Calculated properties

compound & space group & case & method & remark & result & lab value \\
\hline
monoclinic ScAlTa$_{2}$O$_{8}$ & #10 & - & DFT-HSE06 & - & lattice constant a 4.636 Å; lattice constant b 3.060 Å; lattice constant c 9.366 Å; density 7.024 g/cm³; mean distance to the nearest neighbour 1.961 Å; β of the conventional cell 91.23 ° & - \\
LaTaO4 & Cmc21 & +3% biaxial strain in the (100) plane & DFT-HSE06 & - & longest distance from La to its first shell of neighbours 3.142 Å; strain normal to the (100) plane -1.346 % & - \\
cubic Ba$_{2}$SrSeO$_{6}$ & #225 & - & DFT-r2SCAN & - & lowest optical phonon at the zone centre (negative if imaginary) 66.21 cm⁻¹; mean electronic relative permittivity 3.817; long-wavelength refractive index (mean over directions) 1.954; birefringence (extraordinary less ordinary index) 0.000 & - \\
PdSbAs & Pmn21 & +1.6% biaxial strain in the (001) plane & DFT-HSE06 & - & calculated band gap 0.00 eV & - \\
trigonal Co$_{2}$In$_{3}$ & #164 & - & DFT-PBEsol & - & formation energy 0.03 eV/atom & - \\
hexagonal FeB$_{2}$ & #194 & - & OFR2 & - & calculated band gap 0.00 eV & - \\
SnCl4 & P-43m & - & DD-r2SCANH & - & calculated smallest direct gap 7.086 eV & - \\
monoclinic Cu$_{2}$Ga$_{2}$SeS$_{3}$ & #5 & - & PET-OMAD-S (machine-learned potential) & - & bulk modulus 79 GPa & - \\
monoclinic Ag$_{2}$B$_{2}$SeTe$_{3}$ & #5 & - & DFT-PBEsol & - & lowest optical phonon at the zone centre (negative if imaginary) 32.45 cm⁻¹ & - \\
trigonal TaRe$_{2}$S$_{5}$Se & #156 & - & DFT (LDA) & - & density of states within about 0.2 eV of the Fermi level 0.820 states/eV per atom; largest spin moment on one atom 0.001 μB & - \\
monoclinic NiWO$_{4}$ & #13 & ε$_{biax}$ = +0.75% in the (010) plane & DFT-HSE06 & not the ground state; without LO-TO splitting & highest zone-center phonon frequency 909 cm-1 & unstrained NiWO4 (monoclinic wolframite, P2/c): highest zone-centre phonon 892 cm⁻¹ (single crystal, 300 K, polarized Raman scattering) \\
CaTlSeCl & R3m & - & r2SCAN+rVV10 & - & calculated band gap 2.72 eV & - \\
tetragonal Hg$_{2}$SnGeP$_{4}$ & #82 & - & vdW-DF3-opt1 & - & volume 23.9 Å³/atom & - \\
chalcopyrite CuGaTe$_{2}$ & #122 & under uniaxial strain of +2% in the [100] direction & PET-OMat-S (machine-learned potential) & - & energy relative to the unstrained cell 1.472 meV/atom; uniaxial stress, positive in tension 0.847 GPa & - \\
orthorhombic TiTa$_{3}$Si$_{2}$ & #42 & - & r2SCAN+SOC & - & formation energy -0.66 eV/atom & - \\
NiLi3 & P4/mmm & - & DFT-PBEsol & - & elastic constant C13 21.14 GPa; elastic constant C33 47.18 GPa; elastic constant C44 11.53 GPa; Drude plasma energy (mean over directions) 5.737 eV; Drude plasma energy (in the basal plane) 6.378 eV; Drude plasma energy (along c) 4.172 eV & - \\